First-principles data

We ran r2SCAN+D3(BJ) on a sheet of Cd2I2BrCl and found that its CBM depth below vacuum is 3.74 eV.
We ran HSE on a (11-20) film of ScInN2 (about 7 Å thick) and found that its CBM depth below vacuum is 2.90 eV.
We ran LDA on a (001) film of ZrO2 (about 14 Å thick, with Se for the outermost O) and found that its CBM depth below vacuum is 4.84 eV.
We ran GGA-PBEsol on a (100)-oriented surface of orthorhombic In3PAsSb [Imm2, #44] (8.9 Å slab) and found that its CBM depth below vacuum is 4.04 eV.
We ran rev-vdW-DF2 on a freestanding sheet of 3R-GaSe (1L nanosheet) and found that its CBM depth below vacuum is 4.03 eV. Measurements on GaSe (phase not stated) find an electron affinity of 3.35 eV.
When the (110) surface of rock-salt BaO [Fm-3m] (7.9 Å film) is calculated with HSE06@PBE, the CBM depth below vacuum is 0.99 eV. In experiments on BaO (Fm-3m), the electron affinity is 0.57 eV (powder, quoted from Tsou and Hensley).
When a (11-20)-oriented surface of rhombohedral In2S3 [R-3, #148] (9.7 Å slab) is calculated with LDA, the CBM depth below vacuum is 5.56 eV.
We ran GGA-PBEsol on a sheet of Janus PtSSe [P3m1] (2 layers) (remark: doubtful) and found that its CBM depth below vacuum is 4.35 eV.